First-principles data

| formula | symmetry | system | lab value | functional | volume [Å³ per atom] |
|---|---|---|---|---|---|
| trigonal C₂NNb₃Ta₃ | P3 | - | - | SevenNet-l3i5 (machine-learned potential) | 14.1 |
| NbWMo2S8 | Cm | at 3 GPa | - | PBE+D3(BJ) | 16.8 |
| monoclinic GeSi₅Sn₂ | Cm | - | - | MACE-MPA-0 (machine-learned potential) | 24.1 |
| cubic perovskite CdF₃K | - | under 3 GPa | CdF3K (Pnma) at ambient pressure: volume = 16.13 Å³/atom (diffraction) | SevenNet-l3i5+D3(BJ) (machine-learned potential) | 16.7 |
| B2 RuSc | - | - | volume = 16.43 Å³/atom (diffraction) | GGA-PBE | 16.6 |
| trigonal AlGaInP₃ | P3m1 | - | - | GGA-PBEsol | 21.9 |
| In2SeS | P-6m2 | +3% biaxial strain in the (0001) plane | - | PET-MAD-S 1.6+D3(BJ) (machine-learned potential) | 28.9 |
| K2NiF4-type O₄SnSr₂ | I4/mmm | biaxially strained by +1.5% in the (001) plane | - | PET-MAD-S 1.6 (machine-learned potential) | 15.2 |
| rhombohedral AlGaP₂ | R3m | - | - | MACE-MPA-0+D3(BJ) (machine-learned potential) | 20.2 |
| tetragonal GeSi₂Sn | P4̄m2 | biaxially strained by -0.75% in the (001) plane | - | LDA | 23.6 |
| monoclinic HfO₈TiZr₂ | Pm | biaxially strained by +1.2% in the (001) plane | - | GGA-PBEsol | 11.3 |
| B1 SeZn | - | - | SeZn (F-43m): volume = 22.55 Å³/atom (diffraction) | LDA | 17.6 |
| Al4SbPAs2 | Pm | -2% biaxial strain in the (001) plane | - | PET-OMat-S (machine-learned potential) | 23.7 |
| rhombohedral Ge₅Si₃Sn₂ | R3m | - | - | GFN1-xTB (tight binding) | 25.0 |
| ZnSiN2 | P21/c | -1.5% biaxial strain in the (001) plane | - | GGA-PBE | 10.9 |
| tetragonal Fe₂NNi₂ | P4/mmm | biaxially strained by -1.2% in the (001) plane | - | GGA-PBE | 10.5 |
| cubic BiLiPtRh | F4̄3m | - | - | GGA-PBEsol | 16.3 |
| rhombohedral NbO₂Sc | R3̄m | - | - | MACE-MPA-0 (machine-learned potential) | 11.3 |
| trigonal PbSSeZn | P3m1 | - | - | GGA-PBEsol | 28.1 |
| rhombohedral Al₄NPSb₂ | R3m | - | - | GGA-PBE | 22.4 |
| cubic Co₂Zr | Fd3̄m | - | volume = 13.89 Å³/atom (diffraction) | r²SCAN | 13.4 |
| trigonal BiNaSeTe | P3m1 | - | - | GGA-PBEsol | 34.6 |
| cubic C₃GeTa₄ | P4̄3m | - | - | GGA-PBE | 16.4 |
| trigonal CdO₃Zn₂ | P3m1 | biaxially strained by +2% in the (0001) plane | - | MACE-MPA-0 (machine-learned potential) | 14.1 |
| W2Mo2Se3Te5 | Pm | +1% uniaxial strain along [010] | - | PBE+D3(BJ) | 22.7 |
| rhombohedral AsFK₄ | R3̄m | - | - | GGA-PBEsol | 29.8 |
| CdMnTe2 | Cm | - | - | r²SCAN | 33.3 |
| rhombohedral AlGa₂O₆Sc | R3 | -2.4% uniaxial strain parallel to [0001] | - | GGA-PBEsol | 9.7 |
| monoclinic CO₆Si₂ | C2 | - | - | GGA-PBE | 10.7 |
| tetragonal AsCd₂Mn₂P | P4mm | - | - | MACE-MPA-0 (machine-learned potential) | 16.9 |
| orthorhombic NaO₆ScSe₂ | Pnma | - | volume = 14.24 Å³/atom (298 K, diffraction) | r²SCAN | 14.3 |
| Si3Ge3N8 | Pm | -1.2% biaxial strain in the (001) plane | - | PET-OMat-S (machine-learned potential) | 11.4 |